Task: estimate the PBE0@PBE result for NaBa2O6Br in No. 225.
Answer: calculated Eg^dir 3.423 eV

Task: estimate the HSE06 result for Ag2SbAlSe4 in No. 40.
Answer: calculated Eg^dir 0.823 eV

Task: estimate the evGW0@r²SCAN result for C10Br8N2 in No. 14.
Answer: calculated Eg^dir 4.933 eV

Task: estimate the PBEsol result for ordered In0.5Al0.25Ga0.25Se in No. 1 (biaxially strained by +0.8% in the (010) plane).
Answer: calculated Eg^dir 0.841 eV

Q: What does HISS give for C13H16Ru in No. 19 (pressurized to 4 GPa)?
A: The calculated Eg^dir is 4.541 eV.

Q: What does AM05 give for MgRh2S4 in No. 227?
A: The calculated Eg^dir is 0.864 eV.

Q: What does HSE06 give for Cs2ZnS2 in No. 72?
A: The calculated Eg^dir is 3.763 eV.

Task: estimate the r²SCAN+D3(BJ) result for ZrMo2O8 in C2/m (+0.8% uniaxial strain along [001]).
Answer: calculated Eg^dir 3.460 eV

Q: What does ωB97X give for ordered Cd0.5Hg0.5S in No. 160 (biaxially strained by +1.5% in the (10-10) plane)?
A: The calculated Eg^dir is 5.403 eV.

Task: estimate the LDA (VWN) result for 2H-molybdenum ditelluride in No. 194 (under +3% shear between [11-20] and [0001]).
Answer: calculated Eg^dir 0.996 eV
In experiments on unstrained MoTe2 (P63/mmc), the smallest direct gap is 1.06 eV (spectroscopic ellipsometry).

Q: What does HSE06 give for ordered Ba0.5Sr0.5Mg2O3 in No. 12?
A: The calculated Eg^dir is 3.963 eV.

Q: What does r²SCAN give for SrCdS2O8 in No. 148 (constrained to the SrMgS2O8 lattice)?
A: The calculated Eg^dir is 5.842 eV.

Task: estimate the r²SCAN result for YbIn2O4 in C2/m (+4.5% shear strain between [0001] and [1-100]) (remark: 4f levels left out).
Answer: calculated Eg^dir 1.000 eV

Q: What does r²SCAN give for CuYS2 in No. 115?
A: The calculated Eg^dir is 1.942 eV.

Q: What does DD-r²SCANH give for Tl3WO3F3 in No. 146?
A: The calculated Eg^dir is 5.904 eV.

Q: What does rev-vdW-DF2 give for cinnabar-type mercury selenide (pressurized to 0.5 GPa)?
A: The calculated Eg^dir is 0.620 eV.
Experiment gives HgSe (F-43m) at ambient pressure a band gap of 0.0 eV (zero-gap material).